First-principles data

GGA-PBEsol run on Ta2Ti2NaN5 (C2/m) finished: bulk modulus K = 248 GPa
GGA-PBEsol run on Ni3K2O7 (P-1) finished: shear modulus G = 29 GPa, Young modulus = 79 GPa
r²SCAN+rVV10 run on ScTlO2 (R-3m) finished: heat of formation = -2.53 eV per atom
r²SCAN run on NiGaSn (Cmce), (221) surface, no spin finished: surface formation energy = 0.82 J m⁻²
RPBE run on Fe7Mn2Si3 (010) (P-1) (remark: on the MnFe side of (010), next to Mn) finished: DFT-RPBE N2 dissociation barrier starting from the gas-phase molecule = 0.24 eV
r²SCAN+rVV10 run on MnK6Sb5S12 (C2) finished: shear modulus G = 9 GPa, Young modulus = 23 GPa
GGA-PBEsol run on IrMnTe4 (P-3m1) finished: heat of formation = -0.20 eV per atom
r²SCAN+rVV10 run on Ag6Ba5C32 (P2/m) finished: ρ = 4.34 g/cm³, formation energy ΔEcp relative to the most competing phases = 38 meV/atom, atomisation energy per atom = 6.53 eV per atom, DOS(EF) = 0.23 per eV per atom
r²SCAN run on Be2BPN4 (C2221) finished: ρ = 3.20 g/cm³, formation energy ΔEcp relative to the most competing phases = 85 meV/atom, atomisation energy per atom = 5.66 eV per atom
r²SCAN run on Sn2Ta2Ti7C6As2 (P2/m) finished: Wulff-averaged surface energy = 0.53 J m⁻², area fraction of the dominant facet family in the Wulff shape = 79 %, flatness of the equilibrium crystal habit = 6.83, equilibrium crystal shape (ECS) elongation = 1.04, sphericity Ψ of the equilibrium particle shape = 0.52, E_form (5 nm NP) = -0.724 eV per atom
r²SCAN+U run on V3AgCeCa3O13 (P-1) finished: shear modulus G = 36 GPa, Young modulus = 94 GPa
r²SCAN+rVV10 run on SnICl (Pca21) finished: V/N = 32.5 Å³/atom
r²SCAN+rVV10 run on Ir9La4B2 (P-3m1) finished: heat of formation = -0.76 eV per atom
HSE run on CuGeAsS (Pca21) finished: calculated direct band gap = 1.19 eV, calculated E_gap with SO coupling = 1.00 eV
r²SCAN run on TiRuBe2 (Fm-3m) finished: net magnetization = 0.00 μB/atom
HSE run on V2O3 (Ia-3) finished: largest site-resolved magnetic moment = 1.54 μ_B, magnetic polarization J = 0.00 T, ferromagnetic stabilization energy relative to the lowest competing magnetic order = -12 meV per magnetic atom [expt.: ordered moment = 0.71 μB (cubic bixbyite, for V, 4 K, neutron powder diffraction)]
HSE run on BiYS3 (Pnma) finished: calculated bandgap = 2.71 eV
r²SCAN+rVV10 run on BaLa2SnOSe (P4/nmm) finished: heat of formation = -2.21 eV per atom
r²SCAN+rVV10 run on NaPtGa2 (R-3m) finished: ρ = 7.65 g/cm³, formation energy ΔEcp relative to the most competing phases = 35 meV/atom, atomisation energy per atom = 3.80 eV per atom, DOS(EF) = 0.28 per eV per atom
r²SCAN+rVV10 run on BaIr2B2 (I4/mmm) finished: ρ = 10.30 g/cm³, formation energy ΔEcp relative to the most competing phases = 15 meV/atom, atomisation energy per atom = 6.58 eV per atom, DOS(EF) = 0.23 per eV per atom
r²SCAN+rVV10 run on Al2AuTe4 (P-3m1) finished: net magnetization = 0.00 μB/atom
r²SCAN+U (on a learned potential's structures, which DFT didn't relax again where its forces were small, with any size correction from that potential's own relaxations) run on ScTiO3 (R-3) (remark: here with no correction for the supercell's size) finished: diffusion barrier of oxygen vacancies along the easiest route = 0.94 eV
r²SCAN run on Al2Mg4CaLi2N6 (P-1) finished: heat of formation = -1.02 eV per atom
HSEsol run on InZn7Mg6Te7Se7 (R3) finished: V/N = 27.4 Å³/atom
r²SCAN+rVV10 run on Cd2SnSiAs4 (I-4) finished: ρ = 5.41 g/cm³, formation energy ΔEcp relative to the most competing phases = 2 meV/atom, atomisation energy per atom = 3.08 eV per atom
r²SCAN+rVV10 run on Zr2Y5N6F2 (0001) (R-3m) finished: surface formation energy = 0.28 J m⁻²
r²SCAN+rVV10 run on AlMgRbS3 (C2221) finished: net magnetization = 0.00 μB/atom
r²SCAN run on Pt4Si7 (R-3m) finished: minimum directional plasma frequency = 2.52 eV, ωp (maximum over directions) = 4.72 eV, plasma frequency along the a axis = 4.72 eV, b-axis plasma frequency = 4.72 eV, intraband plasma frequency for c-axis polarisation = 2.52 eV, RMS Fermi velocity vF,rms = 7.17 10⁵ m/s
r²SCAN run on LiV3O4 (R-3m) finished: heat of formation = -2.37 eV per atom
r²SCAN run on Sn2RhNiCo2Mn2 (P-4m2) finished: largest site-resolved magnetic moment = 3.70 μ_B, magnetic polarization J = 1.14 T, modulus of the electron spin polarization P(EF) = 74 %, ferromagnetic stabilization energy relative to the lowest competing magnetic order = 65 meV per magnetic atom
the study of doping limits (r²SCAN, against HSE06's band edges) run on TiBa3O5 (I4/mcm) finished: p-type pinning energy relative to the VBM = 0.74 eV
r²SCAN run on AlZn16Y2 (R3m) finished: heat of formation = -0.28 eV per atom